Simulation summary

Ga3B3As4P2 [P3m1, No. 156] | r²SCAN+D3(BJ) | theoretical energy band gap: 0.3 eV
C4Br4S3 [P-1, No. 2] | DD-RSH-CAM | theoretical energy band gap: 2.9 eV
AuCu5 [P-62m, No. 189] | WC | theoretical energy band gap: 0.0 eV
Sr4In2C [I41/amd] | BLYP | theoretical energy band gap: 0.0 eV
Ti2Te [P6_3/mmc, No. 194] | HSE03 | theoretical energy band gap: 0.0 eV
LiFeI4 [P2/m, No. 10], alternating spin-up and spin-down (010) planes | HSE06 hybrid DFT | theoretical energy band gap: 1.4 eV
NbNO2F6 [C2/m, No. 12], in the VNO2F6 lattice | HSE06+D3(BJ) | theoretical energy band gap: 6.0 eV
Y3Ir [Cmcm] | GGA-PBEsol | theoretical energy band gap: 0.0 eV [measured: Y3Ir (Pnma): band gap = 0 eV (metallic, no gap)]
TaMo2S3Se3 [Cm, No. 8], under biaxial strain of +1.5% in the (001) plane | r²SCAN+D3(BJ) | theoretical energy band gap: 0.0 eV
NiIrCu6 [P4/mmm, No. 123], under biaxial strain of -1% in the (001) plane | r2SCAN meta-GGA | theoretical energy band gap: 0.0 eV
TaV3Co4Si4 [Pm] | r2SCAN meta-GGA | theoretical energy band gap: 0.0 eV
BeHgZn2Te2Se2 [P1, No. 1] | DD-RSH-CAM | theoretical energy band gap: 2.2 eV
TiSnPtS6 [P3m1, No. 156], in the ZrSnPtS6 lattice | HSE06 hybrid DFT | theoretical energy band gap: 1.1 eV
RhCu4Al7 [Cmm2], at 16 GPa | DFT-LDA | theoretical energy band gap: 0.0 eV
InGa7Se5S3 [P3m1], at 1.5 GPa | rev-vdW-DF2 | theoretical energy band gap: 0.8 eV
Ti2NbSiGe5 [C2, No. 5], under 2 GPa | HSE03 | theoretical energy band gap: 0.0 eV